| formula | space group | case | functional | remark | result | lab value |
|---|---|---|---|---|---|---|
| trigonal HgSiN2 | P3m1 | - | MACE-MPA-0 (machine-learned potential) | - | elastic stiffness coefficient c11 194.9 GPa; elastic stiffness coefficient c12 67.90 GPa; elastic stiffness coefficient c13 127.5 GPa; elastic stiffness coefficient c33 421.7 GPa; elastic stiffness coefficient c44 -0.38 GPa; largest normal-mode wavenumber at the simulation cell's Brillouin-zone center 999.2 cm⁻¹ | - |
| rhombohedral ScInN2 | R-3m | - | DFT (PBE) | - | volume per atom 12.2 Å³/atom | - |
| GeBiSbS4 | - | two-dimensional crystal, two monolayers in the same orientation, sulfur above germanium | DFT (PBEsol) | - | calculated Eg 0.00 eV | - |
| monoclinic Ga3AlN2P2 | Cm | - | DFT-LDA | doubtful: it includes the strain energy of another functional's geometry | enthalpy of formation -0.49 eV/atom | - |
| alpha-ThSi2-type LaGe2 | I41/amd | - | PBE+D3 | - | calculated Eg 0.00 eV | band gap = 0 eV (ThSi2 type (tI12), a metal, no gap) |
| WS2 | - | sheet, two layers, turned 180°, S over S | r2SCAN+rVV10 | - | valence band maximum below the vacuum level 5.68 eV | - |
| trigonal Zn2SeS | P3m1 | 2/2 SL | GLLB-SC | - | me* 0.16 m_0 | - |
| trigonal TaNbCN | P321 | 1/1 SL | DFT (PBE) | - | electronic density of states near the Fermi level (within about 0.4 eV) 0.386 states/eV per atom | - |
| orthorhombic KTlPb2I6 | Amm2 | 1/1 SL | MACE-MPA-0 (machine-learned potential) | - | volume per atom 44.1 Å³/atom | - |
| hexagonal ZrN | P63/mmc | - | optB88-vdW | - | volume per atom 12.3 Å³/atom | ZrN (Fm-3m): volume = 11.99 Å³/atom (diffraction) |
| tetragonal SiSe2 | I-42d | - | PET-OMat-S (machine-learned potential) | - | enthalpy of formation -0.42 eV/atom | SiSe2 (Ibam): formation enthalpy = -180 kJ/mol (298 K, thermochemical tables) |
| AgCuNiSn | Pm | 4 + 4 superlattice | DFT (PBE) | - | electronic density of states near the Fermi level (within about 0.4 eV) 0.520 states/eV per atom | - |
| trigonal Hg2SeTe | P3m1 | - | DFT-LDA | doubtful: it includes the strain energy of another functional's geometry | enthalpy of formation -0.12 eV/atom | - |
| monoclinic Pd4SiGe3 | Pm | - | DFT (PBEsol) | - | volume per atom 15.5 Å³/atom | - |
| tetragonal AgPb | P4/mmm | 1/1 SL | EAM (force field) | doubtful | compression modulus 67 GPa | - |
| ScTaAlAs | Pm | - | optB86b-vdW | - | electronic density of states near the Fermi level (within about 0.4 eV) 0.364 states/eV per atom | - |
| orthorhombic RuFe2 | Fmmm | - | revTPSS | - | magnetic moment per atom 1.95 μ_B/atom | - |
| Ga2TeSe | - | two-dimensional crystal | MACE-MPA-0+D3(BJ) (machine-learned potential) | - | enthalpy of formation -0.37 eV/atom | - |
| GeC | - | sheet, two layers, turned 180°, C over a hollow | rev-vdW-DF2 | - | valence band maximum below the vacuum level 5.14 eV | - |
| calcite-type AlBO3 | R-3c | - | DFT (PBEsol) | - | calculated density 3.587 g/cc; average distance from each atom to its closest neighbor 1.492 angstrom; cell length a 4.477 angstrom; c lattice constant 13.72 angstrom; average bond length from Al to its 6 closest atoms 1.926 angstrom | a = 4.464, c = 13.745 Å (diffraction) |
| SnBiSbS4 | - | two-dimensional crystal, two monolayers in the same orientation, sulfur above antimony | rev-vdW-DF2 | - | interlayer binding energy Eb of the two sheets 0.274 J/m² | - |
| CdZnO2 | P4/mmm | - | PW91 | - | volume per atom 12.0 Å³/atom | - |
| orthorhombic FeNiB2 | Pmc21 | - | DFT (PBEsol) | - | electronic density of states near the Fermi level (within about 0.4 eV) 0.414 states/eV per atom | - |
| WVSeSTe2 | P3m1 | 2 + 2 superlattice | vdW-DF-C09 | - | calculated Eg 0.00 eV | - |
| rhombohedral HgZnSeS | R3m | 4/4 SL | DFT (PBE) | - | enthalpy of formation -0.42 eV/atom | - |
| L10 AgPd | - | 1/1 SL | DFT-LDA | - | (ρλ)_c 12.38 10⁻¹⁶ Ω m² | - |
| TaS2 | - | two-dimensional crystal, bilayer, parallel stacking, S above subsurface S | DFT (PBE) | - | electron work function 5.10 eV | - |
| triclinic RuPtNi2Si2Ge2 | P1 | 2/2 SL | revPBE | - | enthalpy of formation -0.41 eV/atom | - |
| Sc2InN3 | Immm | - | DFT (PBE) | - | me* 0.42 m_0 | - |
| orthorhombic La2Y2SbBi3 | Pmm2 | 2/2 SL | DFT (PBE) | - | volume per atom 33.8 Å³/atom | - |
| tetragonal Li2SrNb2O7 | I4/mmm | - | DFT (PBE) | - | volume per atom 12.1 Å³/atom | volume = 11.76 Å³/atom (diffraction) |
| tetragonal CaFeO2 | P4/mmm | - | DFT (PBEsol) | - | volume per atom 11.4 Å³/atom | volume = 12.69 Å³/atom (diffraction) |